When ordered InP0.4As0.2Sb0.4 [R3m] is calculated with DFT-PBEsol, the average volume per atom is 29.5 Å³ per atom.
When RbMgAsBrCl5 [P1] is calculated with DFT (LDA), the average volume per atom is 28.6 Å³ per atom.
We ran DFT (r2SCAN) on AgCoSe2 [I-42d] and found that its average volume per atom is 22.9 Å³ per atom.
When KLi4NBr2 [R-3m] is calculated with PET-OMat-S (machine-learned potential), the average volume per atom is 18.7 Å³ per atom.
When Co2AgAl [P3m1] is calculated with EAM (force field), the average volume per atom is 14.0 Å³ per atom.
We ran r²SCAN+D3(BJ) on AlTe [R-3m] (initialized in the C2/m phase) and found that its average volume per atom is 31.3 Å³ per atom.
We ran BEEF-vdW on BeCd3S2Se2 [R3m] (+0.5% (10-10) biaxial strain) and found that its average volume per atom is 25.3 Å³ per atom.
We ran DFT (r2SCAN) on Ba3ZnO [Pm-3m] and found that its average volume per atom is 32.5 Å³ per atom.
We ran MACE-MPA-0 (machine-learned potential) on LaScSbTe [R3m] and found that its average volume per atom is 29.9 Å³ per atom.
When CaAl2Te4 [I422] is calculated with DFT-PBEsol, the average volume per atom is 30.3 Å³ per atom.
We ran HISS on Ti3Ag [Pm-3n] (-1% (001) biaxial strain) and found that its average volume per atom is 16.5 Å³ per atom. As measured, unstrained Ti3Ag (P4/mmm) has a volume of 17.31 Å³/atom (diffraction).
We ran DFT-PBEsol on Rb2PbCd2Se4 [C2/m] (+3% strain applied along the [010] axis) and found that its average volume per atom is 30.7 Å³ per atom.
When Cs2ScAlTe4 [C2] is calculated with DFT (LDA), the average volume per atom is 38.5 Å³ per atom.
When SiC [P3m1] (-3% uniaxial strain along [11-20]) is calculated with AM05, the average volume per atom is 10.1 Å³ per atom. Experimentally, unstrained SiC (R3m) has a volume of 10.33 Å³/atom (diffraction).
We ran DFT-PBEsol on NiGaO3 [P63/mmc] and found that its average volume per atom is 9.9 Å³ per atom.
We ran MS0 on Ti2AgAl3 [P3m1] and found that its average volume per atom is 16.8 Å³ per atom.
When β-Ga2O3 [C2/m] (+1.2% (100) biaxial strain) is calculated with GFN1-xTB (tight binding), the average volume per atom is 11.3 Å³ per atom. Experiment gives unstrained Ga2O3 (C2/m) a volume of 10.44 Å³/atom (273 K, diffraction).
We ran DFT-PBEsol on IrPt2Pd [P4/mmm] and found that its average volume per atom is 14.7 Å³ per atom.
We ran SCAN on Sc2RuAl [P4/mmm] (at a pressure of 1.5 GPa) and found that its average volume per atom is 17.6 Å³ per atom.
When ZnMg3S3Se [R3m] (+1% biaxial strain in the (11-20) plane) is calculated with DFT (r2SCAN), the average volume per atom is 23.0 Å³ per atom.
We ran DFT (r2SCAN) on Nb3Sc2Zn [P4/mmm] and found that its average volume per atom is 18.8 Å³ per atom.
We ran rSCAN on CoN [F-43m] and found that its average volume per atom is 9.4 Å³ per atom.
When Ta2Ni [I4/mmm] is calculated with DFT-PBEsol, the average volume per atom is 15.2 Å³ per atom. In experiments on Ta2Ni (I4/mcm), the volume is 15.69 Å³/atom (diffraction).
When MgCdZnSe3 [R3m] is calculated with DFT (r2SCAN), the average volume per atom is 25.9 Å³ per atom.
We ran PET-OMat-S (machine-learned potential) on Hf2CuRh [P4/mmm] and found that its average volume per atom is 17.2 Å³ per atom.
We ran DFT (r2SCAN) on LaCo2B2 [I4/mmm] (at a pressure of 12 GPa) and found that its average volume per atom is 12.3 Å³ per atom.
When TlGaSSe [P63mc] is calculated with r²SCAN+D3(BJ), the average volume per atom is 25.7 Å³ per atom.
We ran HSE06+D3 on CaClI [C2/m] (-1.5% strain applied along the [001] axis) and found that its average volume per atom is 35.6 Å³ per atom.
When ordered Zr3Mo0.5W1.5 [Amm2] is calculated with DFT-PBEsol, the average volume per atom is 19.0 Å³ per atom.
We ran DFT-PBEsol on MnPtF6 [R-3] (+3% strain applied along the [11-20] axis) and found that its average volume per atom is 14.2 Å³ per atom. Experimentally, unstrained MnPtF6 (R-3) has a volume of 13.30 Å³/atom (diffraction).
When SrNi2Si [Pmmn] is calculated with r²SCAN+rVV10, the average volume per atom is 18.1 Å³ per atom.
When Al3Zr [P4/mmm] is calculated with r²SCAN-L, the average volume per atom is 17.5 Å³ per atom. When Al3Zr (I4/mmm) is measured, the volume is 17.26 Å³/atom (diffraction).